{"compound": "BaYCu2O5 (barium yttrium copper oxide)", "space_group": "P4/mmm, #123", "system": "-2.25% biaxial strain in the (001) plane, other dimensions held", "method": "r²SCAN", "N(E) within ~0.2 eV of EF [states/eV per atom]": 0.433, "avg. in-plane stress (+ = tension) [GPa]": -10.89}
{"compound": "Y3Sc2InN6 (yttrium scandium indium nitride)", "space_group": "P3m1, #156", "method": "HSE", "calculated minimum direct energy gap [eV]": 2.019}
{"compound": "Cs4HgNi3F12 (cesium mercury nickel fluoride)", "space_group": "R-3m, #166", "method": "HSE03", "calculated electronic band gap [eV]": 4.0}
{"compound": "Ga3N2P", "space_group": "P3m1, #156", "method": "r²SCAN", "V/N [A^3/atom]": 14}
{"compound": "Hf2ZrSiO8", "space_group": "Pmm2, #25", "method": "MACE-MPA-0 (machine-learned potential)", "V/N [A^3/atom]": 11}
{"compound": "ordered AlP0.5As0.5", "space_group": "R3m, #160", "system": "-1.2% biaxial strain in the (0001) plane", "method": "GGA-PBE", "static relative permittivity": 11}
{"compound": "PbSnSeTe", "space_group": "P4/mmm, #123", "system": "-1% uniaxial strain along [110]", "method": "GGA-PBEsol", "V/N [A^3/atom]": 30}
{"compound": "HfNbTi2O8 (hafnium niobium titanium oxide)", "space_group": "Pmmm, #47", "system": "+2% biaxial strain in the (001) plane", "method": "r²SCAN", "V/N [A^3/atom]": 12}
{"compound": "Ga5InSb6 (gallium indium antimonide)", "space_group": "P3m1, #156", "method": "GGA-PBEsol", "heat of formation [eV per atom]": -0.1}
{"compound": "Fe-Ni-Pt-Pd compound Fe9NiPtPd", "space_group": "Pm, #6", "method": "MS2", "N(E) within ~0.4 eV of EF [states/eV per atom]": 0.726, "spin polarisation near the Fermi level [%]": -56.96, "maximum site-projected spin moment [μB]": 2.912}
{"compound": "Ba2LaRuO6 (barium lanthanum ruthenium oxide)", "space_group": "P-1, #2", "method": "vdW-DF-cx", "V/N [A^3/atom]": 16, "experiment": "volume = 15.59 Å³/atom (diffraction)"}
{"compound": "SrBaDySbO6", "space_group": "F-43m, #216", "method": "GGA-PBE", "heat of formation [eV per atom]": -2.6}
{"compound": "Ba4BiSb", "space_group": "I4mm", "system": "-3% biaxial strain in the (001) plane", "method": "r²SCAN", "a-axis lattice constant [Å]": 5.121, "unit-cell edge length c [Å]": 19.42, "density [g/cm^3]": 5.741, "average nearest-neighbor distance [Å]": 3.609, "shortest center-to-vertex distance in the Sb coordination polyhedron [Å]": 3.594, "distance from antimony to the furthest atom in its first coordination sphere [Å]": 3.727}
{"compound": "2H-gallium monoarsenide", "system": "-1.5% biaxial strain in the (0001) plane", "method": "GFN1-xTB (tight binding)", "V/N [A^3/atom]": 24, "experiment": "unstrained GaAs (F-43m): volume = 22.59 Å³/atom (diffraction)"}
{"compound": "Hf2As2S", "space_group": "P-3m1", "method": "GGA-PBEsol", "calculated electronic band gap [eV]": 0.0}
{"compound": "BaSrPdO3", "space_group": "Imm2", "method": "CHGNet 0.3.0 (machine-learned potential)", "remark": "without LO-TO splitting", "ω_max(Γ) [cm⁻¹]": 521}
{"compound": "NbWS4 (niobium tungsten sulfide)", "space_group": "P-6m2, #187", "system": "+2% uniaxial strain along [11-20], other dimensions held", "method": "PBE+D3(BJ)", "average nearest-neighbor distance [Å]": 2.434, "shortest center-to-vertex distance in the Nb coordination polyhedron [Å]": 2.450, "distance from niobium to the furthest atom in its first coordination sphere [Å]": 2.460}
{"compound": "high cristobalite (silicon(IV) oxide)", "system": "+2% biaxial strain in the (110) plane", "method": "PET-OMAD-S+D3(BJ) (machine-learned potential)", "elastic strain energy [meV/atom]": 10.42, "avg. in-plane stress (+ = tension) [GPa]": 4.877}
{"compound": "CaZnCl4 (calcium zinc chloride)", "system": "2D sheet", "method": "WC", "calculated minimum direct energy gap [eV]": 4.153}
{"compound": "Re2WMoO12", "space_group": "P4mm", "system": "+1.6% biaxial strain in the (001) plane, other dimensions held", "method": "GGA-PBEsol", "remark": "doubtful: the cell's symmetry or starting geometry may have kept it from a lower structure", "average nearest-neighbor distance [Å]": 1.888, "shortest center-to-vertex distance in the W coordination polyhedron [Å]": 1.909, "distance from tungsten to the furthest atom in its first coordination sphere [Å]": 1.927}
{"compound": "SrAl2TiO6 (strontium aluminum titanium oxide)", "space_group": "R32, #155", "method": "SevenNet-l3i5 (machine-learned potential)", "remark": "without LO-TO splitting", "ω_max(Γ) [cm⁻¹]": 805}
{"compound": "zinc blende cadmium monosulfide", "method": "Stillinger-Weber (force field)", "arithmetic mean of the Voigt and Reuss shear moduli [GPa]": 41.66, "VRH-averaged elastic modulus E [GPa]": 101.8, "single-crystal elastic constant C11 [GPa]": 108.0, "single-crystal elastic constant C12 [GPa]": 37.56, "single-crystal elastic constant C44 [GPa]": 46.59, "Poisson's ratio from the Hill-averaged bulk and shear moduli": 0.222, "experiment": "CdS (P63mc): shear modulus = 15 GPa, Young's modulus = 45 GPa; CdS (hexagonal, P63mc): Poisson's ratio = 0.38 (293 K, polycrystal average from single-crystal data)"}
{"compound": "In3GaSe3S", "space_group": "P3m1, #156", "system": "+2.25% biaxial strain in the (0001) plane, other dimensions held", "method": "HSE06@PBE", "calculated minimum direct energy gap [eV]": 0.725}
{"compound": "ZrSiC2", "space_group": "P63mc, #186", "method": "PET-OMat-S+D3(BJ) (machine-learned potential)", "remark": "without LO-TO splitting", "ω_max(Γ) [cm⁻¹]": 798}